First-principles data

At the DFT (PBE) level, CdHgBe3Se5 (Imm2) (+1.2% uniaxial strain along [100]) shows a V/N of 22 Å3/atom. According to DFT (PBEsol), Sn2Ge3Si7 (No. 8) (+1.5% strain applied along the [001] axis) has a V/N of 23 Å3/atom. According to DFT (r2SCAN), Hf3Nb3Al2C4 (No. 156) has a V/N of 14 Å3/atom. At the rev-vdW-DF2 level, Si4C3Ge (No. 25) (8 GPa) shows a V/N of 13 Å3/atom. According to DFT (PBE), TlCuO (No. 47) has a V/N of 20 Å3/atom. At the MACE-MPA-0 (machine-learned potential) level, Ca2WTeO8 (No. 82) shows a V/N of 14 Å3/atom. At the LAK level, Ni4GeSn (P-6m2) (at 7.5 GPa) shows a V/N of 13 Å3/atom. According to MACE-MPA-0 (machine-learned potential), Ni2Pt3PdSi3 (No. 38) has a V/N of 14 Å3/atom. At the SevenNet-l3i5 (machine-learned potential) level, W6MoN7 (Cm) (-0.5% uniaxial strain along [010]) shows a V/N of 10 Å3/atom. At the PET-OMat-S+D3(BJ) (machine-learned potential) level, Ti2NbVO8 (No. 8) ((001)-plane biaxial strain: -2%) shows a V/N of 12 Å3/atom. According to DFT (PBEsol), ordered PbS0.8Se0.2 (No. 119) has a V/N of 36 Å3/atom. According to PET-OMAD-S (machine-learned potential), ordered Hf0.5Zr0.25Ti0.25N (No. 10) ((001)-plane biaxial strain: +1%) has a V/N of 11 Å3/atom. According to DFT-LDA, marcasite-type FeP2 has a V/N of 12 Å3/atom. When unstrained HfCo2 (Fd-3m) is measured, the volume is 13.68 Å³/atom (diffraction). According to DFT (PBEsol), HfCo2 (No. 227) ((001)-plane biaxial strain: -1.5%) has a V/N of 13 Å3/atom. At the PET-OMat-S (machine-learned potential) level, TaNbO5 (C2/m) shows a V/N of 14 Å3/atom. At the SevenNet-0 (machine-learned potential) level, ordered SrZr0.5Ti0.5O3 (No. 99) shows a V/N of 14 Å3/atom. In the lab, unstrained LiNbO3 (R-3c) shows a volume of 10.29 Å³/atom (diffraction). According to SevenNet-0 (machine-learned potential), paraelectric LiNbO3 ((0001)-plane biaxial strain: -1.5%) has a V/N of 11 Å3/atom. Experimentally, BiSe (Fm-3m) has a volume of 26.87 Å³/atom (diffraction). According to SevenNet-l3i5+D3(BJ) (machine-learned potential), nevskite (BiSe) has a V/N of 29 Å3/atom. According to PBE+D3(BJ), Li2P3 (No. 12) (3 GPa) has a V/N of 17 Å3/atom. At the DFT (PBEsol) level, ScNbO4 (P-4m2) (at 6 GPa) shows a V/N of 10 Å3/atom. At the EAM (force field) level, Co2Cu (No. 140) shows a V/N of 12 Å3/atom. According to LAK, WTa3N2 (Imm2) has a V/N of 13 Å3/atom. At the DFT (PBE) level, Co2PtPd (Cmmm) (no spin) shows a V/N of 13 Å3/atom. Experimentally, unstrained MgCO3 (R-3c) has a volume of 9.31 Å³/atom (diffraction). According to optB88-vdW, magnesite (MgCO3) (No. 167) ((0001)-plane biaxial strain: +1%) has a V/N of 10 Å3/atom.